{"compound": "CaPdH2", "space_group": "R-3m", "method": "BEEF-vdW", "computed band gap [eV]": 0.67}
{"compound": "TiRh2Zn", "space_group": "Fm-3m", "method": "r2SCAN+D3(BJ)-ATM", "computed band gap [eV]": 0.00}
{"compound": "LuSbSe", "space_group": "I4/mmm", "system": "in the ScSbSe lattice", "method": "hybrid DFT (HSE06)", "computed band gap [eV]": 0.00}
{"compound": "YCuSnSe2S", "space_group": "Cc", "system": "+2.4% biaxial strain in the (100) plane", "method": "hybrid DFT (HSE06)", "computed band gap [eV]": 1.96}
{"compound": "HfZrTi2Ni4Ge4", "space_group": "Pm", "system": "+3.38% shear strain between [010] and [001]", "method": "N12-SX", "remark": "doubtful: the k-mesh, or the interpolation on it, may be too coarse", "computed band gap [eV]": 0.65}
{"compound": "Ta2AgF12", "space_group": "P-1", "method": "DFT (LDA)", "computed band gap [eV]": 0.00}
{"compound": "HfAu4Zn3", "space_group": "P4/mmm", "method": "sX-LDA", "computed band gap [eV]": 0.00}
{"compound": "Ca6Mg2N", "space_group": "Fm-3m", "method": "hybrid DFT (HSE06)", "computed band gap [eV]": 0.00}
{"compound": "ordered Ga0.75Al0.25As", "space_group": "P-43m", "system": "in the Ga3AlP4 lattice", "method": "CAM-B3LYP", "computed band gap [eV]": 4.49, "measured": "Ga0.75Al0.25As (alloy, F-43m): band gap = 1.81 eV (film, 300 K, direct, reflectivity)"}
{"compound": "antiperovskite La3InO", "system": "external pressure of 1 GPa", "method": "hybrid DFT (HSE06)", "computed band gap [eV]": 0.00, "measured": "La3InO (perovskite, Pm-3m) at ambient pressure: band gap = 0 eV (a metal, no gap)"}
{"compound": "Sc2HfVO", "space_group": "P4/mmm", "system": "in the Sc2HfNbO lattice", "method": "hybrid DFT (HSE06)", "computed band gap [eV]": 0.00}
{"compound": "Sr2V2O7", "space_group": "C2/m", "method": "hybrid DFT (HSE06)", "computed band gap [eV]": 4.90, "measured": "Sr2V2O7 (P-1): band gap = 2.97 eV (powder, UV-visible absorption edge)"}
{"compound": "ZrMgSi", "space_group": "P-6m2", "system": "in the ZrZnSi lattice", "method": "OFR2", "computed band gap [eV]": 0.00}
{"compound": "SrGaAlS4", "space_group": "P4/nbm", "system": "in the SrGaAlSe4 lattice", "method": "DFT (LDA)", "computed band gap [eV]": 2.26}
{"compound": "Ba2Ga2Al2Se3S5", "space_group": "P1", "method": "DFT (LDA)", "computed band gap [eV]": 2.21}
{"compound": "Fe3MgSn2", "space_group": "P6/mmm", "method": "PBEsol+DMFT", "computed band gap [eV]": 0.00}